Computed values

[r2SCAN] CsK2BO3 (Pmmn): formation energy = -2.1 eV per atom
[r2SCAN] YSc2Rh (Cmcm): formation energy = -0.5 eV per atom
[r2SCAN+U] TlNpSnCl6 (P-31c, no. 163): formation energy = -1.7 eV per atom
[r2SCAN] Mg2PSe (Cmmm, no. 65): formation energy = -1.0 eV per atom
[r2SCAN+rVV10] RbAgBaI4 (P2_1/m, no. 11): formation energy = -1.4 eV per atom
[r2SCAN] Ti7S12 (P-1, no. 2): formation energy = -1.6 eV per atom
[r2SCAN] Cu3Zn2Ga8 (P2/m, no. 10): formation energy = 0.0 eV per atom
[r2SCAN] BaAu3 (Pmmm, no. 47): formation energy = -0.6 eV per atom
[r2SCAN] Rb4LiCd3F12 (Im-3m, no. 229): formation energy = -2.6 eV per atom
[r2SCAN] KTlOsF6 (C2): formation energy = -2.2 eV per atom
[r2SCAN] BaCu2Au3 (P6/mmm): formation energy = -0.4 eV per atom
[r2SCAN] Ni5Ir4Ga4 (I4/m, no. 87): formation energy = -0.3 eV per atom
[r2SCAN] MgPd2ZnGa (P2_1/m, no. 11): formation energy = -0.6 eV per atom
[r2SCAN+U] Co2P3O10 (P-1): formation energy = -2.1 eV per atom
[r2SCAN] IrPtAl2 (P4/mmm): formation energy = -1.0 eV per atom
[r2SCAN+rVV10] Cs2CdGeS4 (Fddd): formation energy = -1.0 eV per atom
[r2SCAN] Cu3Au4Al2 (C2/m, no. 12): formation energy = -0.2 eV per atom
[r2SCAN+rVV10] C18H20N8NiO2 (P-1, no. 2): formation energy = -0.1 eV per atom
[r2SCAN] RbLa(CO3)2 (C2/c, no. 15): formation energy = -2.3 eV per atom
[r2SCAN] MgCoGa (Pmmm): formation energy = -0.1 eV per atom
[r2SCAN] Mg2CoGe2 (C2/m, no. 12): formation energy = -0.2 eV per atom
[r2SCAN] La4RuSn8 (Pmm2, no. 25): formation energy = -0.7 eV per atom
[r2SCAN+rVV10] BaPrCuTe3 (Cmcm, no. 63): formation energy = -1.5 eV per atom
[r2SCAN] Sr7Y6SeF30 (R-3, no. 148): formation energy = -4.3 eV per atom
[r2SCAN] Ca5BC4Cl3 (Cmcm, no. 63): formation energy = -1.2 eV per atom
[r2SCAN] La4Ru2Zn3 (C2/m, no. 12): formation energy = -0.3 eV per atom
[r2SCAN] KAu5 (P6/mmm, no. 191): formation energy = -0.2 eV per atom
[r2SCAN] AuSn (Pnma, no. 62): formation energy = -0.1 eV per atom; vs experiment: AuSn (P63/mmc): formation enthalpy = -30.51 kJ/mol (273 K, liquid-metal solution calorimetry)
[r2SCAN+U] Sr2La6Cu7FeO20 (Pm, no. 6): formation energy = -2.4 eV per atom
[r2SCAN] NaTbSiS4 (P2_1/m, no. 11): formation energy = -1.6 eV per atom
[r2SCAN+U] NaYPuBr6 (P-31c): formation energy = -2.0 eV per atom
[r2SCAN] NaEuIrH6 (F-43m, no. 216): formation energy = -0.6 eV per atom